wurtzite HgS by PET-OMAD-S (machine-learned potential) => elastic stiffness coefficient c<sub>44</sub> 11.19 GPa, Poisson's ratio (Hill) 0.394, longitudinal sound velocity v<sub>l</sub> (polycrystalline) 3.156 km s⁻¹, transverse sound velocity v<sub>t</sub> of the polycrystalline aggregate 1.320 km s⁻¹, elastic Debye temperature θ<sub>D</sub> 151.4 K; vs observed: HgS (cinnabar, P3121): longitudinal speed of sound 2.4 km/s, transverse speed of sound 1.27 km/s; HgS (phase not stated): Debye temperature 152 K (calorimetric, extrapolated to 0 K)
WC-type HfS by PET-OMAD-S (machine-learned potential) => elastic stiffness coefficient c<sub>44</sub> 140.8 GPa, Poisson's ratio (Hill) 0.226, longitudinal sound velocity v<sub>l</sub> (polycrystalline) 5.334 km s⁻¹, transverse sound velocity v<sub>t</sub> of the polycrystalline aggregate 3.175 km s⁻¹, elastic Debye temperature θ<sub>D</sub> 409.9 K
B2 AlRh [Pm-3m] by GGA-PBE => formation energy per atom -1.08 eV/atom; vs observed: formation enthalpy -212.7 kJ/mol (powder, direct synthesis calorimetry)
delta-TiH2 [Fm-3m], at 1.5 GPa by GGA-PBEsol => density of states N(E) averaged over approximately E<sub>F</sub> ± 0.2 eV 0.558 states/eV per atom, average v<sub>F</sub> 1.956 10⁵ m/s, elastic stiffness coefficient c<sub>11</sub> 131.5 GPa, elastic stiffness coefficient c<sub>12</sub> 170.2 GPa, elastic stiffness coefficient c<sub>44</sub> -15.75 GPa
2H-SiC [P6<sub>3</sub>mc], (0001) in-plane biaxial strain of -1.5% by PBEsol on HSE06 bands+SOC => 300 K electron mobility averaged over x, y and z 1652 cm²/(V s), electron mobility μ<sub>e</sub> normal to the strain plane at 300 K 2217 cm²/(V s), Tr(μ<sub>h</sub>)/3 at T = 300 K 138.6 cm²/(V s), mean μ<sub>p</sub> within the strained plane at T = 300 K 149.8 cm²/(V s), hole mobility perpendicular to the strained plane at 300 K 116.1 cm²/(V s); vs observed: unstrained SiC (6-layer polytype, P63mc): electron mobility 400 cm²/(V s) (300 K, handbook's upper value for pure samples); unstrained SiC (6H, P63mc): hole mobility 40 cm²/(V s) (300 K, drift mobility)
Rh<sub>2</sub>AlSc [P4/mmm] by LDA (remark: doubtful: the cell and its end members may not have kept one structure) => formation energy referenced to the Pm-3m phases of ScRh<sub>3</sub> and ScAl<sub>3</sub> -519.5 meV per atom
ordered In<sub>0.5</sub>Ga<sub>0.5</sub>N [R3m], +1.2% uniaxial strain parallel to [0001] by GGA-PBEsol => mean atomic volume 13.5 A^3/atom
Cu<sub>2</sub>CoAl [P4mm] by WC => density of states N(E) averaged over approximately E<sub>F</sub> ± 0.2 eV 0.532 states/eV per atom, average v<sub>F</sub> 3.463 10⁵ m/s, largest single-site spin moment (m<sub>max</sub>) 0.028 Bohr magnetons
fluorite-type CoSi2 [Fm-3m], -1% uniaxial strain along [110] by r²SCAN => lowest optical phonon frequency at Γ (imaginary shown as negative) 334.8 cm⁻¹, λ<sub>ep</sub> 0.386, electron mean free path at 300 K 11.15 nm
Zn<sub>2</sub>TlY<sub>3</sub> [P-3m1] by GGA-PBEsol => bulk modulus B<sub>0</sub> 67 GPa
double perovskite YNaCs<sub>2</sub>Cl<sub>6</sub> by TASK => effective mass of electrons 1.92 m₀
KAsS<sub>2</sub> [R-3m] by WC (remark: doubtful) => orientationally averaged effective hole mass (harmonic average) 1.023 m₀
B<sub>3</sub>AlP<sub>4</sub> [P3m1] by GGA-PBEsol => elastic stiffness coefficient c<sub>33</sub> 366.7 GPa, elastic stiffness coefficient c<sub>44</sub> 73.63 GPa, Poisson's ratio (Hill) 0.215, calculated Vickers hardness (empirical relation) 13.45 GPa, longitudinal sound velocity v<sub>l</sub> (polycrystalline) 9.304 km s⁻¹, transverse sound velocity v<sub>t</sub> of the polycrystalline aggregate 5.606 km s⁻¹
SrSi [Cmcm] by GGA-PBEsol => density of states N(E) averaged over approximately E<sub>F</sub> ± 0.2 eV 0.398 states/eV per atom, Voigt–Reuss–Hill shear modulus 33.05 GPa, Hill Young's modulus E<sub>H</sub> 80.41 GPa, Poisson's ratio (Hill) 0.216, longitudinal sound velocity v<sub>l</sub> (polycrystalline) 5.047 km s⁻¹, transverse sound velocity v<sub>t</sub> of the polycrystalline aggregate 3.036 km s⁻¹
Al [Fm-3m] by SevenNet-0 (machine-learned potential) => mean atomic volume 16.5 A^3/atom; vs observed: volume 16.60 Å³/atom (diffraction)
GaInBP3 [P3m1] by LAK => calculated energy gap 0.69 eV